strontium silicide (SrSi2) (P6/mmm, #191) by r²SCAN => cell volume per atom 22.8 Å³/atom [experiment: SrSi2 (P4332): volume 23.04 Å³/atom (diffraction)]
BaLa2MnTeS4 (I4/mcm, #140) by r²SCAN => cell volume per atom 26.7 Å³/atom
SnGe3O8 (Immm) by r²SCAN => cell volume per atom 10.1 Å³/atom
Tc2Ge (I4/mmm) by r²SCAN => cell volume per atom 13.9 Å³/atom
cesium tin chloride (Cs2SnCl4) (Fmm2, #42) by r2SCAN+rVV10 => cell volume per atom 37.1 Å³/atom
magnesium zirconium carbide (MgZr3C) (Pm-3m, #221) by r²SCAN => cell volume per atom 19.4 Å³/atom
Hf2(O2)F6 (Cmmm, #65) by r2SCAN+rVV10 => cell volume per atom 13.2 Å³/atom
aluminum arsenide (AlAs7) (P213, #198) by r2SCAN+rVV10 => cell volume per atom 25.2 Å³/atom
SrCaSn2O6 (R-3) by HSE06 => cell volume per atom 14.0 Å³/atom
LiGaTiGeO6 (R3, #146) by PBEsol => cell volume per atom 9.7 Å³/atom
calcium magnesium phosphide (CaMg2P2) (Pnma, #62) by r²SCAN => cell volume per atom 22.2 Å³/atom
vanadium oxide (VO2) (Pbca, #61) by r2SCAN+U => cell volume per atom 10.3 Å³/atom [experiment: VO2 (P21/c): volume 9.79 Å³/atom (diffraction)]
Nb2GaC MAX phase by PBEsol => cell volume per atom 14.2 Å³/atom
half-Heusler NbRuSb (F-43m, #216) by r²SCAN => cell volume per atom 19.5 Å³/atom
BaZn(BO3)F (P-6, #174) by PBEsol => cell volume per atom 13.4 Å³/atom [experiment: volume 13.59 Å³/atom (diffraction)]
WAlGe (Fdd2) by r²SCAN => cell volume per atom 14.9 Å³/atom